{"compound": "Ti4Ta3VC8", "space_group": "C2/m", "system": "+2.4% uniaxial strain along [001]", "method": "PBE", "remark": "doubtful: the average over energy may be far from the value at the Fermi level itself, and can even change the other way", "density of states within about 0.4 eV of the Fermi level [states/eV per atom]": 0.356}
{"compound": "SrYIr4C4", "space_group": "F222", "system": "at 4 GPa", "method": "PBEsol", "lattice constant a [Å]": 6.393, "lattice constant b [Å]": 9.265, "lattice constant c [Å]": 9.330, "density [g/cm³]": 11.94, "mean distance to the nearest neighbour [Å]": 2.153, "shortest distance from Ir to its first shell of neighbours [Å]": 1.965}
{"compound": "CdSnPBi", "space_group": "R3m", "method": "PBE+D3(BJ)", "lowest optical phonon at the zone centre (negative if imaginary) [cm⁻¹]": 34.81}
{"compound": "CuSnO2", "space_group": "P4mm", "method": "PBE+D3(BJ)", "density [g/cm³]": 5.909, "mean distance to the nearest neighbour [Å]": 2.036, "lattice constant a [Å]": 3.862, "lattice constant c [Å]": 4.037, "mean distance from the Cu site to its 4 nearest neighbours [Å]": 1.964}
{"compound": "aluminum nitride", "method": "PBE", "remark": "without LO-TO splitting", "highest zone-center phonon [cm⁻¹]": 708, "measured": "AlN (F-43m): highest zone-centre phonon = 646 cm⁻¹ (film, infrared spectroscopic ellipsometry)"}
{"compound": "MoO2Br2", "system": "sheet", "method": "HSE06@PBE", "theoretical band gap [eV]": 2.67}
{"compound": "SiGe₂N₄", "space_group": "P2₁/m", "method": "HSE06@PBE", "theoretical smallest direct gap [eV]": 4.513}
{"compound": "Ti₂Nb", "space_group": "P-3m1", "method": "PET-OMat-S (machine-learned potential)", "formation energy [eV per atom]": 0.10}
{"compound": "WMoS4", "system": "sheet", "method": "PBE", "lowest optical phonon at the zone centre (negative if imaginary) [cm⁻¹]": 141.3}
{"compound": "cadmium telluride", "system": "-4.5% uniaxial strain along [111], other dimensions held", "method": "PET-MAD-S 1.6 (machine-learned potential)", "energy relative to the unstrained cell [meV/atom]": 13.94, "uniaxial stress, positive in tension [GPa]": -2.906}
{"compound": "ZrHfO₄", "space_group": "P2₁/c", "system": "-2.25% uniaxial strain along [001]", "method": "PBE0@PBE", "theoretical smallest direct gap [eV]": 6.475}
{"compound": "B2 MgPd", "system": "+2% uniaxial strain along [001]", "method": "EAM (force field)", "energy relative to the unstrained cell [meV/atom]": -0.351, "uniaxial stress, positive in tension [GPa]": -0.324}